DFT results

Crystal & Symmetry & System & Theory & Result & lab value \\
\hline
Zn₅S₂Te₃ & R3m & uniaxially strained by -2.25% along [11̄00] & DFT-PBEsol & unit cell dimension a 4.038 Å; c-axis lattice parameter 50.39 Å; D_calc 5.334 g/cm^3; mean NN distance 2.430 Å; shortest Zn nearest-neighbour distance 2.309 Å; maximum first-shell Zn–neighbour separation r_max 2.625 Å & - \\
NiCoMn₂Sb₂ & R3m & -0.8% biaxial strain parallel to (112̄0) & DFT-PBE & unit cell dimension a 4.118 Å; c-axis lattice parameter 20.19 Å; D_calc 7.857 g/cm^3; mean NN distance 2.508 Å; shortest Ni nearest-neighbour distance 2.524 Å; maximum first-shell Ni–neighbour separation r_max 2.552 Å & - \\
ZnYPO & R3̄m & +0.8% biaxial strain parallel to (101̄0) & DFT-PBEsol & unit cell dimension a 3.841 Å; c-axis lattice parameter 30.23 Å; D_calc 5.158 g/cm^3; mean NN distance 2.299 Å; shortest Y nearest-neighbour distance 2.246 Å; maximum first-shell Y–neighbour separation r_max 2.297 Å & unstrained ZnYPO (R-3m): a = 3.883 Å \\
NbTa₂TiC₄ & P2/m & uniaxially strained by -0.8% along [010] & DFT-PBE & unit cell dimension a 5.453 Å; b 3.121 Å; c-axis lattice parameter 5.460 Å; D_calc 10.44 g/cm^3; mean NN distance 2.212 Å; shortest C nearest-neighbour distance 2.205 Å & - \\
Hf2Ta3C5 & R-3m & -0.5% uniaxial strain along [1-100] & DFT-PBEsol & unit cell dimension a 3.176 Å; c-axis lattice parameter 39.12 Å; D_calc 13.95 g/cm^3; mean NN distance 2.240 Å; shortest C nearest-neighbour distance 2.223 Å; maximum first-shell C–neighbour separation r_max 2.298 Å & - \\
niggliite (SnPt) & - & - & DFT-PBE & unit cell dimension a 4.183 Å; c-axis lattice parameter 5.511 Å; D_calc 12.48 g/cm^3; mean NN distance 2.768 Å; shortest Sn nearest-neighbour distance 2.781 Å; maximum first-shell Sn–neighbour separation r_max 2.781 Å & a = 4.1, c = 5.43 Å (NiAs type), density = 13.18 g/cm³ (niggliite, nickeline group) \\
Al5BN3P3 & Cm & at 3 GPa & DFT-PBEsol & unit cell dimension a 12.39 Å; b 3.328 Å; c-axis lattice parameter 8.189 Å; D_calc 2.880 g/cm^3; mean NN distance 1.936 Å & - \\
ReMoS₄ & P3̄m1 & under 6 GPa pressure & PBE+D3(BJ) & unit cell dimension a 3.079 Å; c-axis lattice parameter 22.88 Å; D_calc 7.257 g/cm^3; mean NN distance 2.380 Å; shortest Re nearest-neighbour distance 2.373 Å; maximum first-shell Re–neighbour separation r_max 2.399 Å & - \\
Sb₂SSe₂ & P3m1 & under 3 GPa pressure & PBE+D3(BJ) & unit cell dimension a 3.896 Å; c-axis lattice parameter 9.264 Å; D_calc 5.911 g/cm^3; mean NN distance 2.747 Å; first-shell ⟨d⟩ at the Sb site 2.782 Å & - \\
Rb4MnPd3F12 & Cmmm & - & PBE+U & unit cell dimension a 8.689 Å; b 17.31 Å; c-axis lattice parameter 4.332 Å & - \\
V₂BaLiF₁₁ & I4/m & - & PBE+U & unit cell dimension a 8.029 Å; c-axis lattice parameter 11.06 Å & - \\
Ge₂SiC & Pmm2 & under 6 GPa pressure & DFT-PBEsol & unit cell dimension a 3.277 Å; b 3.734 Å; c-axis lattice parameter 10.34 Å; D_calc 4.864 g/cm^3; mean NN distance 2.127 Å; shortest C nearest-neighbour distance 1.890 Å & - \\
ScInNP & P3m1 & +1.5% biaxial strain parallel to (0001) & DFT-PBE & unit cell dimension a 3.893 Å; c-axis lattice parameter 6.152 Å; D_calc 4.210 g/cm^3; mean NN distance 2.290 Å; shortest N nearest-neighbour distance 2.210 Å; maximum first-shell N–neighbour separation r_max 2.264 Å & - \\
trigonal Se & P3221 & at 4 GPa & PBE+D3(BJ) & unit cell dimension a 3.832 Å; c-axis lattice parameter 5.158 Å; D_calc 5.999 g/cm^3; mean NN distance 2.466 Å; shortest Se nearest-neighbour distance 2.466 Å; maximum first-shell Se–neighbour separation r_max 2.466 Å & Se (metallic, P3121) at ambient pressure: density = 4.79 g/cm³ (298 K); Se (trigonal chain structure, P3121) at ambient pressure: a = 4.368, c = 4.958 Å (x-ray diffraction) \\
ZnSn₂CuO₄ & P4mm & under 2 GPa pressure & r²SCAN+rVV10 & unit cell dimension a 3.785 Å; c-axis lattice parameter 7.565 Å; D_calc 6.594 g/cm^3; mean NN distance 2.024 Å & - \\
Sn2GeSi7 & Cm & +2% biaxial strain in the (010) plane & DFT-PBE & unit cell dimension a 21.38 Å; b 4.008 Å; c-axis lattice parameter 5.853 Å; D_calc 3.486 g/cm^3; mean NN distance 2.452 Å; shortest Si nearest-neighbour distance 2.407 Å & - \\
Ge5STe4 & I4/mmm & at 2 GPa & DFT-PBE & unit cell dimension a 4.138 Å; c-axis lattice parameter 29.16 Å; D_calc 6.025 g/cm^3; mean NN distance 2.829 Å; shortest S nearest-neighbour distance 2.646 Å; maximum first-shell S–neighbour separation r_max 2.926 Å & - \\
GeSn₃O₈ & Pmmm & - & DFT-PBE & unit cell dimension a 3.157 Å; b 6.674 Å; c-axis lattice parameter 6.739 Å; D_calc 6.512 g/cm^3; mean NN distance 2.019 Å & - \\
Mo₅W₃N₈ & P3m1 & +3% biaxial strain parallel to (0001) & DFT-PBE & unit cell dimension a 5.918 Å; c-axis lattice parameter 5.587 Å; D_calc 11.20 g/cm^3; mean NN distance 2.174 Å; shortest N nearest-neighbour distance 2.164 Å; maximum first-shell N–neighbour separation r_max 2.272 Å & - \\
m-HfO₂ & - & - & DFT-PBE & unit cell dimension a 5.146 Å; b 5.196 Å; c-axis lattice parameter 5.339 Å; D_calc 9.932 g/cm^3; mean NN distance 2.079 Å; cell angle beta (conventional cell) 99.60 degrees & a = 5.116, b = 5.172, c = 5.295 Å (on the paper's own axes), density = 10.3 g/cm³ (monoclinic, powder) \\
Pb3Zn2SeTe4 & C2/m & -0.8% uniaxial strain along [100] & DFT-r2SCAN & unit cell dimension a 16.71 Å; b 4.451 Å; c-axis lattice parameter 11.13 Å; D_calc 6.925 g/cm^3; mean NN distance 2.733 Å; shortest Zn nearest-neighbour distance 2.573 Å & - \\
MoW₃Se₆Te₂ & Pmm2 & uniaxially strained by +2% along [001] & PBE+D3(BJ) & unit cell dimension a 3.326 Å; b 13.04 Å; c-axis lattice parameter 5.884 Å; D_calc 8.960 g/cm^3; mean NN distance 2.570 Å; shortest W nearest-neighbour distance 2.540 Å & - \\
VTiBa₂S₆ & P3̄m1 & -1% biaxial strain parallel to (0001) & DFT-PBE & unit cell dimension a 6.719 Å; c-axis lattice parameter 5.681 Å; D_calc 4.230 g/cm^3; mean NN distance 2.581 Å; shortest Ba nearest-neighbour distance 3.360 Å; maximum first-shell Ba–neighbour separation r_max 3.497 Å & - \\
CrMo₂W₃N₆ & C2/m & - & DFT-PBE & unit cell dimension a 12.32 Å; b 2.864 Å; c-axis lattice parameter 7.492 Å; D_calc 12.20 g/cm^3; mean NN distance 2.141 Å; cell angle beta (conventional cell) 115.1 degrees & - \\
SnNiCuAg & R3m & under 5 GPa pressure & DFT-r2SCAN & unit cell dimension a 4.319 Å; c-axis lattice parameter 21.68 Å; D_calc 9.920 g/cm^3; mean NN distance 2.548 Å; shortest Sn nearest-neighbour distance 2.495 Å; maximum first-shell Sn–neighbour separation r_max 3.161 Å & - \\
NiVF & R3m & -0.75% biaxial strain parallel to (0001) & DFT-PBE & unit cell dimension a 2.601 Å; c-axis lattice parameter 17.60 Å; D_calc 6.217 g/cm^3; mean NN distance 2.201 Å; shortest Ni nearest-neighbour distance 2.444 Å; maximum first-shell Ni–neighbour separation r_max 2.601 Å & - \\
Al3GaO6 & Cm & +4.5% biaxial strain in the (010) plane & DFT-PBE & unit cell dimension a 12.64 Å; b 2.928 Å; c-axis lattice parameter 5.978 Å; D_calc 3.811 g/cm^3; mean NN distance 1.842 Å; shortest O nearest-neighbour distance 1.776 Å & - \\
ZrSi₂O₆ & C2 & - & DFT-PBE & unit cell dimension a 9.982 Å; b 5.003 Å; c-axis lattice parameter 5.898 Å; D_calc 2.746 g/cm^3; mean NN distance 1.669 Å; cell angle beta (conventional cell) 91.84 degrees & - \\
Al₂Sn & Immm & +1.6% biaxial strain parallel to (010) & DFT-PBE & unit cell dimension a 3.125 Å; b 3.895 Å; c-axis lattice parameter 10.40 Å; D_calc 4.530 g/cm^3; mean NN distance 2.930 Å; shortest Al nearest-neighbour distance 2.833 Å & - \\
Cd₂BaP₂ & P3̄m1 & - & DFT-PBE & unit cell dimension a 4.451 Å; c-axis lattice parameter 7.601 Å; D_calc 5.400 g/cm^3; mean NN distance 2.804 Å; shortest Ba nearest-neighbour distance 3.265 Å; maximum first-shell Ba–neighbour separation r_max 3.265 Å & a = 4.402 Å (powder, Guinier X-ray diffraction) \\
MgGe₃O₇ & C2 & - & DFT-r2SCAN & unit cell dimension a 6.550 Å; b 8.088 Å; c-axis lattice parameter 4.738 Å; D_calc 4.817 g/cm^3; mean NN distance 1.778 Å; cell angle beta (conventional cell) 103.4 degrees & - \\
NiRuGe₂ & P4/mmm & - & DFT-PBEsol & unit cell dimension a 3.009 Å; c-axis lattice parameter 5.734 Å; D_calc 9.758 g/cm^3; mean NN distance 2.548 Å; shortest Ge nearest-neighbour distance 2.531 Å; maximum first-shell Ge–neighbour separation r_max 3.009 Å & - \\